BaMoSe3 (P63/mmc) | PET-OMat-S (machine-learned potential) | frequency of the lowest Γ-point optical mode (negative values denote imaginary frequencies): -92.91 cm^-1
B2 IrAl | r²SCAN | lattice constant a: 2.994 Å | ρ: 13.56 g/cm³ | mean nearest-neighbor separation: 2.593 Å | minimum first-shell coordination distance d_min of Al: 2.593 Å | maximum distance from Al to its first-shell neighbors: 2.593 Å; vs experimental value: a = 2.977 Å (B2), density 13.709 g/cm³ (X-ray)
Ag2NiAl4 (R-3m) | PET-OMat-S (machine-learned potential) (remark: without LO-TO splitting) | highest Γ-point phonon frequency: 274 cm^-1
monoclinic Ba2BiTaO6 | HSE06 | calculated minimum direct energy gap: 3.533 eV; vs experimental value: Ba2BiTaO6 (R-3): band gap 3.2 eV (film, 40 nm, optical absorption)
SnGe4C (Cm) | PET-OMAD-S (machine-learned potential) | ΘD (elastic): 318.3 K
rock-salt zirconium nitride | MS-B86bl | volume per atom: 12 A^3/atom; vs experimental value: volume 11.99 Å³/atom (diffraction)
Sn3Br4I2 (P-3m1), -2% biaxial strain in the (0001) plane | LDA | calculated minimum direct energy gap: 1.805 eV
moissanite-6H (silicon carbide), +1.8% shear strain between [11-20] and [1-100] | HSE06 | calculated minimum direct energy gap: 4.102 eV | hole eff. mass (directional harmonic avg.): 0.659 mₑ | strain energy per atom: 2.141 meV/atom | shear stress σs: 3.712 GPa; vs experimental value: unstrained SiC (3C, F-43m): smallest direct gap 6.0 eV (298 K); unstrained SiC (6H, P63mc): hole mass 1 m_e (single overall value)
ZrVS2Se2 (P-3m1), -2% biaxial strain in the (0001) plane | rev-vdW-DF2 | lattice constant a: 3.458 Å | c: 11.88 Å | ρ: 4.917 g/cm³ | mean nearest-neighbor separation: 2.521 Å | minimum first-shell coordination distance d_min of Zr: 2.532 Å | maximum distance from Zr to its first-shell neighbors: 2.532 Å
Cu3Ni (P63/mmc) | LDA (remark: doubtful: it includes the strain energy of another functional's geometry) | E_form: 0.0 eV/atom
TiSnPtS6 (R3), +2% biaxial strain in the (0001) plane | HSE06+D3 | conduction-band effective mass: 1.16 mₑ
BaRh3Sn2 (P6/mmm) | LDA (remark: doubtful: it includes the strain energy of another functional's geometry) | E_form: -0.5 eV/atom
SrCoGaO6 (P-31m) | r²SCAN | ρ: 4.510 g/cm³ | mean nearest-neighbor separation: 1.948 Å | lattice constant a: 4.901 Å | c: 11.05 Å
RhSn4 (P3121) | HSE06 | volume per atom: 23 A^3/atom
C14H26PdO6 (P-1) | HISS (remark: doubtful) | hole eff. mass (directional harmonic avg.): 5.320 mₑ
Ag6CdGa (P4/mmm) | PBEsol | frequency of the lowest Γ-point optical mode (negative values denote imaginary frequencies): 76.78 cm^-1
Sr4In2Hg6Sn3Ge5 (Fmm2) | r²SCAN | ρ: 7.867 g/cm³ | mean nearest-neighbor separation: 2.881 Å | lattice constant a: 9.158 Å | b-axis length: 10.09 Å | c: 22.87 Å | average first-shell bond length around the Hg site: 2.897 Å
Co (P4132), -2.4% biaxial strain in the (001) plane | HISS (remark: doubtful: the cells may be in different spin or electronic states, so their differences needn't come from the stated change) | net spin moment: 1.8 Bohr magnetons per atom; vs experimental value: unstrained Co (P63/mmc): saturation moment per atom 1.716 μB (saturation value at 0 K)
Mg3CdHf4Au6 (Pm) | PBEsol (remark: doubtful: the average over energy may be far from the value at the Fermi level itself, and can even change the other way) | density of states within about 0.4 eV of the Fermi energy: 0.601 states/eV per atom
Ca2ScPd4Ge3 (P-4m2) | SCAN | density of states within about 0.2 eV of the Fermi energy: 0.482 states/eV per atom
Mg2Zn4Se5Te (Cm) | LDA | hole eff. mass (directional harmonic avg.): 0.298 mₑ
sodium aluminate (P63/mmc) | PBEsol+D3 | volume per atom: 11 A^3/atom
SnCdSe2 (P3m1) | HSE06 | calculated bandgap: 0.7 eV
LaY3Ge2Mo2O16 (C2), +3% biaxial strain in the (010) plane | r²SCAN | lattice constant a: 7.521 Å | b-axis length: 10.89 Å | c: 7.494 Å | ρ: 5.404 g/cm³ | mean nearest-neighbor separation: 1.889 Å | minimum first-shell coordination distance d_min of Ge: 1.789 Å
CdHg3S4 (R3m) | r²SCAN | ρ: 6.724 g/cm³ | mean nearest-neighbor separation: 2.563 Å | lattice constant a: 4.192 Å | c: 41.00 Å | average distance from the S site to its 4 nearest neighbors: 2.566 Å
Mn2Fe3Ni2 (I4mm), -1% biaxial strain in the (110) plane | PBEsol (remark: doubtful: the cells may be in different spin or electronic states, so their differences needn't come from the stated change) | density of states within about 0.2 eV of the Fermi energy: 1.137 states/eV per atom | spin polarization P close to the Fermi level: -19.20 % | maximum site-projected spin moment: 2.256 Bohr magnetons | strain energy per atom: 1.885 meV/atom
LiScTe2 (Imm2) | HSE06 (remark: doubtful: it includes the strain energy of another functional's geometry) | E − E(P-3m1 ordering): 41.35 meV/atom
Hf2ZrTaO8 (Pmm2) | PBEsol | E_form: -3.2 eV/atom
In4Pb (P-3m1) | MACE-MPA-0 (machine-learned potential) | E_form: 0.0 eV/atom; vs experimental value: In0.8Pb0.2 (alloy, I4/mmm): formation enthalpy 0.7949 kJ/mol (315 K, liquid tin solution calorimetry)
Mg2Pb3S3Se2 (Imm2), at 4 GPa | PBEsol | volume per atom: 22 A^3/atom
TiSeS4 (P2/m), -2.4% biaxial strain in the (100) plane | HSE06+D3 | maximum distance from Se to its first-shell neighbors: 2.436 Å | strain component in the direction normal to (100): 1.232 %
MnCo4Ni (P2/m), on the lattice of MnCo4Pd | PBEsol+DMFT | max. long-lived d moment (PM state): 3.590 Bohr magnetons | largest instantaneous d-shell magnetic moment: 3.738 Bohr magnetons